{"compound": "monoclinic Cu2GeS3(010) surface", "system": "film thickness 16.7 Å", "method": "PW91", "ionization potential [eV]": 5.13}
{"compound": "In3GaS4", "space_group": "Cm, monoclinic", "system": "sheet, 2 layers thick", "method": "SCAN", "remark": "doubtful", "ionization potential [eV]": 6.50}
{"compound": "CaZrSb2(11-20) surface", "space_group": "R-3m, rhombohedral", "system": "film thickness 8.4 Å", "method": "PBE+rVV10L", "ionization potential [eV]": 4.06}
{"compound": "Bi4Sb2S9", "system": "sheet", "method": "LAK", "ionization potential [eV]": 6.18}
{"compound": "SrCaCd2Br8", "system": "sheet", "method": "r2SCAN+D4", "ionization potential [eV]": 7.80}
{"compound": "HfTiO4(001) surface", "space_group": "P2/c, monoclinic", "system": "film thickness 10.2 Å", "method": "PBE", "ionization potential [eV]": 6.77}
{"compound": "Mg4Se3Te(010) surface", "space_group": "Cm, monoclinic", "system": "film thickness 8.6 Å", "method": "PBEsol", "ionization potential [eV]": 6.11}
{"compound": "Ruddlesden–Popper LiLaTiO4(100) surface", "system": "film thickness 5.6 Å", "method": "PBE", "ionization potential [eV]": 4.57}
{"compound": "In2SeS", "space_group": "R3m, rhombohedral", "system": "sheet, layer count 1", "method": "PBE+D3(BJ)", "remark": "doubtful", "ionization potential [eV]": 6.29}
{"compound": "MoWS4", "system": "neutral S vacancy (next to 1 Mo and 2 W) in a sheet, 36-atom cell", "method": "PBE", "ionization potential [eV]": 5.79}
{"compound": "rhombohedral Sb2Se3", "system": "sheet, 2 layers thick", "method": "LDA", "ionization potential [eV]": 5.54, "measured": "Sb2Se3 (orthorhombic, Pbnm setting, Pnma): ionisation energy 5.13 eV ((100) face, XPS valence band edge and secondary electron cut-off)"}
{"compound": "rock-salt MgS", "space_group": "Fm-3m", "system": "(001) surface, 12.9 Å film", "method": "PBEsol", "ionization potential [eV]": 5.50}
{"compound": "Si3GeC2(010) surface", "space_group": "Cc, monoclinic", "system": "film thickness 10.1 Å", "method": "PBE", "ionization potential [eV]": 4.78}
{"compound": "AlAs", "system": "(10-10) film, thickness of about 14 Å, with substitution of the outermost As by P", "method": "PBE+D3(BJ)", "ionization potential [eV]": 5.45}
{"compound": "RbLiS(100) surface", "space_group": "P4/nmm, tetragonal", "system": "film thickness 13.1 Å", "method": "PBE", "ionization potential [eV]": 3.82}
{"compound": "MgSiO3", "system": "(100) film, thickness t ≈ 12 Å (ordered-cell indices), Se substitution at the outermost O sites", "method": "r2SCAN+D3(BJ)", "ionization potential [eV]": 4.16}
{"compound": "SrAl2Si2(11-20) surface", "space_group": "P-3m1, trigonal", "system": "film thickness 4.2 Å", "method": "PBE", "ionization potential [eV]": 4.07}
{"compound": "ZnSiO3(100) surface", "space_group": "C2/m, monoclinic", "system": "film thickness 5.9 Å", "method": "PBE", "ionization potential [eV]": 7.08}
{"compound": "CsBiF6(11-20) surface", "space_group": "R-3, rhombohedral", "system": "film thickness 4.0 Å", "method": "PBEsol", "ionization potential [eV]": 9.39}
{"compound": "TiSn4S10", "system": "sheet", "method": "PBEsol", "ionization potential [eV]": 6.42}
{"compound": "Sr2ZrTiO6", "space_group": "I4/m", "system": "(100) surface, 5.7 Å film", "method": "PBEsol", "ionization potential [eV]": 5.06}
{"compound": "CaInAlO4(11-20) surface", "space_group": "R3m, rhombohedral", "system": "film thickness 5.1 Å", "method": "PBEsol", "ionization potential [eV]": 5.12}
{"compound": "WSSe", "system": "neutral tungsten vacancy defect (Vac_{W}) in a sheet, supercell of 36 atoms", "method": "PBEsol", "remark": "doubtful", "ionization potential [eV]": 4.91}
{"compound": "Sc3InN4", "space_group": "I4/mmm", "system": "(100) surface, 11.3 Å film", "method": "PBEsol", "ionization potential [eV]": 4.05}
{"compound": "TaNbO5(010) surface", "space_group": "Cm, monoclinic", "system": "film thickness 7.7 Å", "method": "PBE", "ionization potential [eV]": 6.44}
{"compound": "Mg4ZnO5(110) surface", "space_group": "I4/m, tetragonal", "system": "film thickness 4.7 Å", "method": "PBE", "ionization potential [eV]": 4.64}
{"compound": "Bi2OS2", "system": "sheet", "method": "LDA", "ionization potential [eV]": 5.21}
{"compound": "SiGe(11-20) surface", "space_group": "P-3m1, trigonal", "system": "5.9 Å film with H-terminated surfaces", "method": "HSE06", "ionization potential [eV]": 5.51}
{"compound": "zinc-blende SiC(110) surface", "system": "4.7 Å film with H-terminated surfaces", "method": "LDA", "ionization potential [eV]": 5.40}
{"compound": "Pb4SnS5(100) surface", "space_group": "I4/mmm, tetragonal", "system": "film thickness 8.5 Å", "method": "r2SCAN", "ionization potential [eV]": 4.66}
{"compound": "chalcopyrite CuInSe2", "space_group": "I-42d", "system": "(110) surface, 6.2 Å film", "method": "PW91", "ionization potential [eV]": 5.20, "measured": "CuInSe2 (I-42d): ionisation energy 5.65 eV (single crystal, (011) face, photoelectron spectroscopy)"}
{"compound": "AlNbO4(010) surface", "space_group": "Pbcn, orthorhombic", "system": "film thickness 11.3 Å", "method": "PBE", "ionization potential [eV]": 6.79}